Simulation summary

At the r2SCAN+U level, BaNiF$_{6}$ (R$\bar{3}$m) shows a volume per atom of 13.7 Å^3/atom. According to r2SCAN meta-GGA, Li$_{3}$FeCuH$_{6}$ (R$\bar{3}$m) has a volume per atom of 8.4 Å^3/atom. According to r2SCAN+U, EuCuP$_{2}$O$_{7}$ (P$\bar{1}$) has a volume per atom of 11.7 Å^3/atom. At the r2SCAN meta-GGA level, La$_{2}$In$_{3}$Sn$_{3}$ (Pmmm) shows a volume per atom of 27.4 Å^3/atom. According to r2SCAN meta-GGA, Sc$_{6}$GaAl$_{2}$ (P4$_{2}$/mnm) has a volume per atom of 21.2 Å^3/atom. According to r2SCAN meta-GGA, Mg$_{3}$Ag (P6$_{3}$cm) has a volume per atom of 20.6 Å^3/atom. According to r2SCAN+U, Li$_{2}$CuNiF$_{6}$ (P2$_{1}$/c) has a volume per atom of 10.0 Å^3/atom. According to r2SCAN meta-GGA, Sc3CrFe8 (R3m) has a volume per atom of 14.2 Å^3/atom. At the r2SCAN meta-GGA level, MgPdAuIn (F$\bar{4}$3m) shows a volume per atom of 17.5 Å^3/atom. According to r2SCAN meta-GGA, ScTi$_{3}$Rh$_{4}$ (P4/mmm) has a volume per atom of 15.2 Å^3/atom. According to r2SCAN+rVV10, KDySiSe4 (P2_1, monoclinic) has a volume per atom of 27.3 Å^3/atom. At the r2SCAN meta-GGA level, Sr$_{5}$Pd$_{2}$Ge (I4/mcm) shows a volume per atom of 31.7 Å^3/atom. At the r2SCAN+rVV10 level, ScInTe$_{2}$ (R$\bar{3}$m) shows a volume per atom of 30.1 Å^3/atom. According to r2SCAN meta-GGA, Bi2In4S9 (P-3c1) has a volume per atom of 24.1 Å^3/atom. Measurements on Bi2In4S9 (P21/m) find a volume of 23.40 Å³/atom (diffraction). According to r2SCAN meta-GGA, PuZnAsO (R$\bar{3}$m) has a volume per atom of 18.4 Å^3/atom. At the r2SCAN meta-GGA level, Ca$_{2}$Pd$_{9}$Sn$_{3}$ (Cmcm) shows a volume per atom of 18.3 Å^3/atom. At the r2SCAN+rVV10 level, VO$_{2}$(IO$_{3}$) (Cc) shows a volume per atom of 13.6 Å^3/atom. According to r2SCAN meta-GGA, LaPt$_{3}$Ge$_{2}$ (C2/m) has a volume per atom of 18.6 Å^3/atom. At the r2SCAN meta-GGA level, Sr$_{2}$PdCmO$_{6}$ (P2$_{1}$/c) shows a volume per atom of 13.9 Å^3/atom. At the r2SCAN+rVV10 level, Cs$_{3}$Ac$_{3}$PuS$_{8}$ (R$\bar{3}$m) shows a volume per atom of 35.6 Å^3/atom. At the r2SCAN meta-GGA level, LaHfNbIr$_{2}$ (I$\bar{4}$m2) shows a volume per atom of 21.8 Å^3/atom. At the r2SCAN+rVV10 level, C9H19O4PSi (P21) shows a volume per atom of 9.2 Å^3/atom. At the r2SCAN+rVV10 level, C6H10 (P-1) shows a volume per atom of 7.5 Å^3/atom. In the lab, C6H10 (P-1) shows a volume of 7.64 Å³/atom (150 K, diffraction). According to r2SCAN+U, K2USi6O15 (C2/c) has a volume per atom of 14.2 Å^3/atom. According to r2SCAN+rVV10, K$_{6}$GeBr$_{8}$ (R$\bar{3}$) has a volume per atom of 33.2 Å^3/atom. According to r2SCAN meta-GGA, BaReO$_{4}$Cl (Pmn2$_{1}$) has a volume per atom of 18.6 Å^3/atom. At the r2SCAN meta-GGA level, TiMo$_{2}$Cr (F$\bar{4}$3m) shows a volume per atom of 14.9 Å^3/atom. At the r2SCAN+rVV10 level, LaGdO$_{2}$I$_{2}$ (P4mm) shows a volume per atom of 25.2 Å^3/atom. At the r2SCAN+U level, MnTaWO$_{6}$ (P4$_{2}$nm) shows a volume per atom of 11.7 Å^3/atom. At the r2SCAN+rVV10 level, HgAuI3 (P-1) shows a volume per atom of 36.8 Å^3/atom. At the r2SCAN meta-GGA level, YAgW2O8 (P-1) shows a volume per atom of 12.9 Å^3/atom. According to r2SCAN meta-GGA, IrPdZnAl (P4mm) has a volume per atom of 13.7 Å^3/atom.